{"formula": "SnSiO4", "sg": "P-421m", "case": "(100) surface, 6.8 Å film", "xc": "HSE06@PBE", "valence band maximum below the vacuum level [eV]": 9.06}
{"formula": "anatase-type zirconium(IV) oxide", "case": "neutral vacancy on the Zr sublattice, 30-atom supercell", "xc": "HSE06@PBE", "computed largest eigenvalue gap in the neighborhood of the Fermi level [eV]": 3.371, "computed highest occupied to lowest unoccupied eigenvalue gap [eV]": 2.108, "total magnetic moment per cell [μ_B]": 4, "maximum site-projected spin moment [μ_B]": 0.386, "experimental value": "undoped ZrO2 (phase not stated): band gap = 5.8 eV"}
{"formula": "Sn3Si", "sg": "P-4m2", "xc": "MACE-MPA-0 (machine-learned potential)", "compression modulus [GPa]": 48}
{"formula": "monoclinic ScCu3In2O6", "sg": "C2/m", "case": "(010) surface, 14.8 Å thick layer", "xc": "r²SCAN+D3(BJ)-ATM", "valence band maximum below the vacuum level [eV]": 4.27}
{"formula": "Bi (elemental bismuth)", "case": "(11-20)-oriented film, thickness of about 14 Å, with substitution of the outermost Bi by Ge", "xc": "DFT (r2SCAN)", "computed band gap [eV]": 0.00}
{"formula": "rhombohedral SnSi3Ge4", "sg": "R3m", "case": "neutral vacancy on the Sn sublattice, vs. pure elements, 32 atoms/cell", "xc": "revPBE", "remark": "doubtful: it includes the strain energy of another functional's geometry", "defect formation enthalpy ΔH_f [eV]": 0.47}
{"formula": "orthorhombic HfZr5N6", "sg": "Pmmm", "case": "O dopant on a N site (site 4 of 4), 1 of 12 replaced", "xc": "AM05", "remark": "doubtful: it includes the strain energy of another functional's geometry", "substitution energy E_sub [eV]": -1.22}
{"formula": "wurtzite cadmium(II) telluride", "sg": "P6_3mc", "case": "(11-20) surface, 9.2 Å thick layer", "xc": "PBE0@PBE", "computed band gap [eV]": 2.97, "experimental value": "CdTe (P63mc): band gap = 1.47 eV (film, UV-Vis absorption)"}
{"formula": "cubic B4Sb3As", "sg": "P-43m", "xc": "PET-OMAD-S (machine-learned potential)", "transverse elastic wave velocity in the polycrystal [km/s]": 3.522, "Debye characteristic temperature from elastic data [K]": 453.6}
{"formula": "trigonal Sc2InN3", "sg": "P-3m1", "case": "(10-10) surface, 11.1 Å thick layer", "xc": "hybrid DFT (HSE06)", "CBM depth below vacuum [eV]": 3.18}
{"formula": "2H-tungsten(IV) telluride", "xc": "HSE06@PBE", "computed min. direct gap [eV]": 1.532}
{"formula": "rhombohedral GeSb2Se2Te2", "sg": "R3m", "xc": "hybrid DFT (HSE06)", "computed band gap [eV]": 0.67}